Simulation summary

[PBEsol] Cu₂SiSeS₂ (#9): hole conductivity effective mass (directional harmonic mean) = 0.382 m0, Voigt–Reuss–Hill shear modulus = 36.09 GPa, Hill Young's modulus E_H = 95.17 GPa, VRH Poisson's ratio = 0.318, isotropic aggregate V_P = 5.436 km/s
[vdW-DF2] Pt₅SSe₈Te (#156), (0001) in-plane biaxial strain of +2.25%: calculated electronic band gap = 0.0 eV
[r²SCAN] ZrPb₂ (#70): mass density = 10.19 g/cm^3, ⟨d_NN⟩ = 3.073 Å, unit cell dimension a = 6.056 Å, cell length b = 10.62 Å, c-axis lattice parameter = 20.50 Å, mean distance d_avg of the 10 nearest atoms from the Zr site = 3.099 Å
[HSE06+D3(BJ)] HfTaSTe3 (P3m1): atomic volume = 24 Å3/atom
[SevenNet-l3i5 (machine-learned potential)] Sr₄N₂HBr (#166): B_0 = 44 GPa
[HSE06] CrRuP (#62), pressurized to 7.5 GPa: calculated electronic band gap = 0.4 eV
[r²SCAN] Sr₄TeSe₃ (#139): formation energy per atom = -2.3 eV atom⁻¹
[HSE06+D3(BJ)] V₂Sn₃S₁₀ (#12), at the lattice parameters of V₂Sn₃Se₁₀: calculated electronic band gap = 0.5 eV
[PBEsol] La2TaNbO8 (P2), +1.5% shear strain between [100] and [010]: hole conductivity effective mass (directional harmonic mean) = 1.880 m0, E(ε) − E(0) = 0.569 meV atom⁻¹, τ = 0.899 GPa
[EAM (force field)] hexagonal close-packed tungsten: energy relative to the Pm3̄n phase = 1.85 meV atom⁻¹
[HSE06] Pb₄GeS₂Se₃ (#166): unit cell dimension a = 4.223 Å, c-axis lattice parameter = 51.98 Å, mass density = 7.463 g/cm^3, ⟨d_NN⟩ = 2.957 Å, smallest first-neighbour distance of sulfur = 2.981 Å, longest S bond length in the first coordination shell = 2.984 Å
[r²SCAN] TiVGe₄ (#22), (001) in-plane biaxial strain of +1.6%: atomic volume = 15 Å3/atom
[MGGAC] selenium(IV) oxide (#19), shear strain of +2.4% between the [100] and [001] directions: hole conductivity effective mass (directional harmonic mean) = 6.393 m0
[PBEsol+D3] C4Se6 (P21/c), at 2 GPa: calculated electronic band gap = 1.0 eV
[HSE06] PdZn (#59): average DOS within approximately ±0.2 eV of the Fermi level = 0.243 states/eV per atom, avg. Fermi velocity v_F = 10.41 10⁵ m/s, Voigt–Reuss–Hill shear modulus = 23.13 GPa, Hill Young's modulus E_H = 65.28 GPa, VRH Poisson's ratio = 0.411, isotropic aggregate V_P = 3.967 km/s
[PBEsol] Ag₄Hg₅Al (#123): atomic volume = 19 Å3/atom
[r²SCAN] Zn2Hg2SSe3 (P3m1): atomic volume = 25 Å3/atom
[r²SCAN] perovskite YGaO3 (Pnma): CBM effective mass = 0.47 m0
[r2SCAN+D4] CsCd4Bi3 (P4/mmm), +2.4% uniaxial strain along [110]: average DOS within approximately ±0.2 eV of the Fermi level = 0.116 states/eV per atom
[PBEsol] β-manganese dioxide (#136), (001) in-plane biaxial strain of -0.75%: average DOS within approximately ±0.2 eV of the Fermi level = 0.236 states/eV per atom, largest single-site spin moment (m_max) = 2.130 μB, E(ε) − E(0) = 1.414 meV atom⁻¹, mean in-plane stress σ_∥ (positive = tensile) = -3.455 GPa; vs lab value: unstrained MnO2 (P42/mnm): ordered moment 2.34 μB (for Mn)
[optB88-vdW] Mg₄CdZnS₆ (#10): calculated electronic band gap = 1.4 eV
[GW (G₀W₀@r2SCAN)] MgSc₂SiS₆ (#148): calculated electronic band gap = 2.8 eV
[SevenNet-l3i5 (machine-learned potential)] GeBi₂S₄ (#119): atomic volume = 25 Å3/atom
[SevenNet-0 (machine-learned potential)] CrB2 (R-3m): atomic volume = 8 Å3/atom; vs lab value: CrB2 (P6/mmm): volume 7.82 Å³/atom (diffraction)
[vdW-DF2] epsilon-nickel nitride: average DOS within approximately ±0.2 eV of the Fermi level = 0.594 states/eV per atom
[PET-OMat-S (machine-learned potential)] Au₄Hf₂Se₅S (#6): B_0 = 18 GPa
[HSE06+D3(BJ)] HfTiSe₄ (#12): calculated electronic band gap = 0.5 eV
[r2SCAN+rVV10] ZrPt₂S₄Se₂ (#156): atomic volume = 21 Å3/atom
[HSE06] La₂CdZnAs₂O₂ (#115): formation energy per atom = -2.0 eV atom⁻¹
[LAK] Ta3Sn (Pm-3n), at 4 GPa: average DOS within approximately ±0.2 eV of the Fermi level = 0.983 states/eV per atom
[PBEsol] KLaTi2O6 (Amm2), started as Amm2: unit cell dimension a = 7.804 Å, cell length b = 5.497 Å, c-axis lattice parameter = 5.497 Å, mass density = 5.207 g/cm^3, ⟨d_NN⟩ = 2.086 Å, shortest interatomic distance involving Ti = 1.903 Å
[HSE12] MnCo2In (Fm-3m) (remark: doubtful; without LO-TO splitting): highest optical phonon frequency at Γ = 216 cm-1